Computed values

| formula | space group | system | theory | remark | result | measured |
|---|---|---|---|---|---|---|
| eta-AuSn₄ | Ccce | - | DFT (PBE) | - | mean density of states in a window of roughly ±0.2 eV centred on E_F 0.427 states/eV per atom | - |
| HgSbTe₂ | P6̄m2 | (112̄0) slab, 5.2 Å film | DFT (PBE) | doubtful | mean density of states in a window of roughly ±0.2 eV centred on E_F 0.470 states/eV per atom | - |
| CNTi₃W | Imm2 | - | r²SCAN+SOC | - | mean density of states in a window of roughly ±0.2 eV centred on E_F 0.391 states/eV per atom | - |
| cobalt (Co) | Fd3̄m | - | r²SCAN+rVV10 | - | mean density of states in a window of roughly ±0.2 eV centred on E_F 0.787 states/eV per atom; degree of spin polarisation around E_F -68.32 %; max. atomic spin moment m_s 2.037 Bohr magnetons | Co (P63/mmc): ordered moment 1.71 μB (powder, for Co) |